Computed values

NiAs-type aluminum phosphide | DFT-PBE | volume 16.4 Å^3/atom
Fe<sub>2</sub>PtNi (P4mm) | MACE-MPA-0 (machine-learned potential) (remark: without LO-TO splitting) | highest Γ-point phonon frequency 244 cm⁻¹
ordered Zr<sub>0.25</sub>Ti<sub>0.75</sub>O<sub>2</sub> (P2), uniaxial strain ε = -0.8% along [001] | HSE03 | calculated minimum direct band gap 4.162 eV
hexagonal InGaO<sub>3</sub> (P6<sub>3</sub>/mmc), uniaxial strain ε = +3% along [0001] | r2SCAN+rVV10 | conduction-band effective mass 0.21 m_e
full-Heusler LiIrGa<sub>2</sub>, +1.5% (001) biaxial strain | SevenNet-0 (machine-learned potential) | strain energy per atom -0.316 meV per atom | mean in-plane normal stress in the tension-positive convention -0.323 GPa
kesterite MgCu<sub>2</sub>SnS<sub>4</sub>, uniaxial strain ε = +0.75% along [001] | DFT-PBEsol | average lateral strain -0.308 %
IrNiGeSi (Pmc2<sub>1</sub>), uniaxial strain ε = +1.2% along [001] | DFT-PBEsol | density of electronic states g(E) within roughly 0.2 eV on either side of the Fermi level 0.343 states/eV per atom | longitudinal stress in uniaxial tension (+) or compression (−) 2.201 GPa
Li6SbBi (R-3m), +1% biaxial strain in the (0001) plane, other dimensions held | DFT (r2SCAN) | average nearest-neighbor distance ⟨d<sub>NN</sub>⟩ 2.843 Å
Mg2H2SnO5 (Imm2) | DFT-PBEsol | conduction-band effective mass 0.45 m_e
BiSb<sub>3</sub>STe<sub>2</sub>Se<sub>3</sub> (Cm) | r2SCAN+D3(BJ) (remark: doubtful: it includes the strain energy of another functional's geometry) | formation energy from the elements -0.20 eV per atom
Cd2SeTe (P3m1) | HSE06@PBE | calculated minimum direct band gap 0.825 eV
Sr2TiBiO6 (P4/mmm) | MACE-MPA-0 (machine-learned potential) | volume 14.4 Å^3/atom
AlGaO3 (R-3) | DFT (LDA) | direction-averaged hole mass m<sub>h</sub> (harmonic mean) 1.587 m_e
ordered AgAl<sub>0.5</sub>In<sub>0.5</sub>Te<sub>2</sub> (I-4) | DFT-PBEsol | formation energy from the elements -0.26 eV per atom
Ru2CoNiAl4 (R-3m) | DFT-PBE (remark: doubtful: it includes the strain energy of another functional's geometry) | formation energy from the elements -0.66 eV per atom
ZrN (zirconium nitride) (P6<sub>3</sub>/mmc) | DFT-PBEsol | volume 12.3 Å^3/atom [experiment: ZrN (Fm-3m): volume = 11.99 Å³/atom (diffraction)]